First-principles data

crystal, symmetry, case, theory, volume [Å³ per atom], expt.
monoclinic CaGeSe2, Pm, -, r2SCAN+rVV10, 25.1, -
orthorhombic lithium niobium oxide (Li4Nb2O5), Pmm2, -, r2SCAN, 10.4, -
Ba2Mg17, R-3m, -, PBE, 26.8, -
trigonal NbTa2B3S2, P3m1, spin-restricted, r2SCAN+rVV10, 13.4, -
rhombohedral BiCs4SbCl12, R-3m, -, r2SCAN+rVV10, 31.6, -
orthorhombic tungsten osmium gallium boride (W5Os9Ga2B4), Cmmm, -, r2SCAN, 12.8, -
Ni3Zn, I4/mmm, -, r2SCAN, 11.0, -
triclinic cesium strontium sulfide (Cs34Sr7S24), P1, -, r2SCAN, 41.9, -
cubic Cs3SO4F, P-43m, -, HSE06, 23.7, -
rhombohedral titanium oxide (Ti3O), R-3c, -, r2SCAN, 13.6, Ti3O (P-31c): volume = 13.72 Å³/atom (diffraction)
antifluorite potassium hexachloroplatinate, Fm-3m, -, r2SCAN, 26.1, "volume = 25.24 Å³/atom (120 K, diffraction)"
orthorhombic nickel manganese chloride (Ni2MnCl6), Pnnm, -, r2SCAN+U+rVV10, 19.9, -
orthorhombic VKBr2F, Pnma, -, r2SCAN, 25.5, -
monoclinic thallium bismuth mercury sulfide (TlBiHg2S4), P2/c, -, r2SCAN+rVV10, 25.8, -
alpha-mercury sulfide, -, -, r2SCAN, 25.4, volume = 23.55 Å³/atom (diffraction)
LiRhIn, Pmmm, -, r2SCAN, 19.1, -
monoclinic barium zinc nitride (Ba3ZnN), C2/m, -, r2SCAN+rVV10, 34.4, -
orthorhombic rubidium sodium mercury chloride (RbNaHgCl4), Ama2, -, r2SCAN+rVV10, 29.2, -
Pb(SCN)Cl, Pnma, -, r2SCAN+rVV10, 20.4, "volume = 20.74 Å³/atom (293 K, diffraction)"
monoclinic PdTeBr, P2_1/m, -, r2SCAN+rVV10, 24.4, -
B2 IrY, Pm-3m, -, r2SCAN, 19.9, volume = 19.65 Å³/atom (diffraction)
tetragonal barium manganese niobium oxide (Ba2MnNbO6), I4/mmm, -, r2SCAN+U, 13.5, -
cubic lead titanate (PbTiO3), Pm-3m, -, LDA, 11.7, "PbTiO3 (P4mm): volume = 12.68 Å³/atom (298 K, diffraction)"
Ti6OsPt, Pm-3, -, PBE, 15.9, -
monoclinic CoIBr, Cc, -, r2SCAN+U, 35.2, -
rhombohedral La2Ba3Sb2Se3, R3m, -, r2SCAN+rVV10, 35.7, -
monoclinic Sb2TeSe2, Pm, -, r2SCAN+rVV10, 30.2, Sb2TeSe2 (R3m): volume = 28.79 Å³/atom (diffraction)
tetragonal FePtBe2 intermetallic, I4/mmm, -, r2SCAN, 10.7, -
Cs2CuB2O5, Cc, -, r2SCAN+rVV10, 15.5, -
monoclinic C2H2NI, C2/m, -, r2SCAN+D4, 15.9, -
trigonal lanthanum boride (LaB9), P-3m1, -, r2SCAN, 10.8, -
NH3BH3, Cmc21, -, r2SCAN+D4, 7.5, "NH3BH3 (Pmn21): volume = 8.22 Å³/atom (200 K, diffraction)"